Computed values

| Crystal | Space group | System | observed | Functional | Remark | V/N [A^3/atom] |
|---|---|---|---|---|---|---|
| Al₂B₂N₃Sb | #38 | at 4 GPa | - | PBEsol | - | 13.5 |
| Mg2CdZnO4 | P3m1 | -1% biaxial strain in the (11-20) plane | - | PBEsol | - | 12.7 |
| CaSi2 | P4132 | - | CaSi2 (P-3m1): volume 22.25 Å³/atom (diffraction) | r2SCAN | - | 21.4 |
| monostrontium ruthenate | #140 | at 5 GPa | SrRuO3 (Pnma) at ambient pressure: volume 12.08 Å³/atom (diffraction) | PET-OMat-S (machine-learned potential) | - | 12.1 |
| SiSn | Imm2 | +1.2% biaxial strain in the (001) plane | - | GFN1-xTB (tight binding) | - | 27.3 |
| Ca₆ZrO₈ | #225 | - | - | rigid-ion Morse (force field) | - | 14.5 |
| 1T-PtSe2 | P-3m1 | - | volume 20.18 Å³/atom (diffraction) | r2SCAN+D3(BJ) | doubtful: it relaxed to a cell whose proportions differ from the given one's by over 8% | 21.0 |
| SiGe | #187 | -1.5% biaxial strain in the (10-10) plane | - | GFN1-xTB (tight binding) | - | 22.7 |
| 3C-gallium monophosphide | - | - | volume 20.24 Å³/atom (diffraction) | r2SCAN | - | 20.6 |
| CuSnO₂ | #99 | - | - | PBE+D3(BJ) | - | 15.3 |
| Ge4SSeTe2 | P2/m | - | - | PET-OMat-S (machine-learned potential) | - | 24.2 |
| aluminium thiophosphate | #112 | +3% biaxial strain in the (001) plane | unstrained AlPS4 (P222): volume 23.99 Å³/atom (diffraction) | LDA | - | 22.8 |
| Mg4ZnO5 | R-3m | +1.5% biaxial strain in the (10-10) plane | - | rigid-ion Morse (force field) | - | 9.6 |
| Nb3W4Mo | Cmm2 | - | - | PET-OMat-S (machine-learned potential) | - | 16.9 |
| titanium(IV) oxide | #152 | +1% uniaxial strain along [11-20] | unstrained TiO2 (P42/mnm): volume 10.39 Å³/atom (300 K, diffraction) | PET-MAD-S 1.6+D3(BJ) (machine-learned potential) | - | 19.6 |
| L11 CuPt | - | - | - | MACE-MPA-0 (machine-learned potential) | - | 14.0 |
| CuTaS3 | Pnma | - | volume 19.80 Å³/atom (diffraction) | PET-OMat-S+D3(BJ) (machine-learned potential) | - | 18.9 |
| tin(IV) oxide | #122 | - | SnO2 (P42/mnm): volume 11.92 Å³/atom (diffraction) | r2SCAN | - | 22.4 |
| Al₅P₂As₃ | #44 | - | - | PET-MAD-S 1.6+D3(BJ) (machine-learned potential) | - | 21.6 |
| BaSrHfZrO₆ | #129 | - | - | PBEsol | - | 14.2 |
| Pb₂HfTiO₆ | #107 | - | - | PBEsol | - | 13.2 |
| CoZnSi₂As₂ | #160 | - | - | PBEsol | - | 16.0 |
| LiNi2Si3 | I41/amd | - | - | PBE | - | 11.7 |
| AlSiGeTaO₈ | #119 | - | - | SevenNet-0 (machine-learned potential) | - | 10.3 |